Computed values

Compound  Symmetry  System  Functional  Remark  Result  observed
Au2MgSSe3Si  Cm  -  HSE12  -  theoretical smallest direct gap 1.749 eV  -
Al2N5Sc2Y  I4/mmm  -  DFT-HSE06  -  formation energy -1.5 eV per atom  -
C40 MoSi2  -  applied [1-100]–[0001] shear of +1.8%  PET-OMAD-S (machine-learned potential)  without LO-TO splitting  highest zone-center phonon 403 cm⁻¹  unstrained MoSi2 (I4/mmm): highest zone-centre phonon 440 cm⁻¹ (Raman scattering)
ThOHI  R-3m  -  r2SCAN+D4  -  volume 20 Å³ per atom  -
BaCu4P2  R-3m  -  MACE-MPA-0 (machine-learned potential)  -  volume 17 Å³ per atom  -
Mn2N  P63/mmc  P = 2 GPa  DFT (LDA)  -  density of states within about 0.2 eV of the Fermi level 0.825 states/eV per atom  -
ordered Hf0.5Zr1.5P  I4mm  -  WC  doubtful: it includes the strain energy of another functional's geometry  formation energy -1.1 eV per atom  -
Al2OY6  Fm-3m  -  optB88-vdW  -  theoretical band gap 0.0 eV  -
AgKO4Zn3  Cm  (010)-plane biaxial strain: +0.8%  DD-r2SCANH  -  theoretical band gap 2.4 eV  -
GePtV  P21/m  -  DFT-PBEsol  -  formation energy -0.5 eV per atom  -
InGa3Te2S2  P3m1  +2.25% shear strain between [1-100] and [11-20]  rVV10  -  lowest optical phonon at the zone centre (negative if imaginary) 19.20 cm⁻¹  -
BiInNb6  Pm-3  -  DFT-PBEsol  -  volume 18 Å³ per atom  -
Ge2Si4Ta2Zr  C222  -  DFT-HSE06  -  theoretical band gap 0.0 eV  -
NiScSn  F-43m  -  DFT (LDA)  -  volume 18 Å³ per atom  NiScSn (Pnma): volume 18.03 Å³/atom (diffraction)
WC-type BRu  -  -  optB88-vdW  -  density of states within about 0.2 eV of the Fermi level 0.295 states/eV per atom; mean Fermi velocity 6.350 10⁵ m/s  -
orthorhombic Cu3Ge  -  uniaxially strained by -0.5% along [001]  MACE-MPA-0 (machine-learned potential)  -  lowest optical phonon at the zone centre (negative if imaginary) 84.65 cm⁻¹  -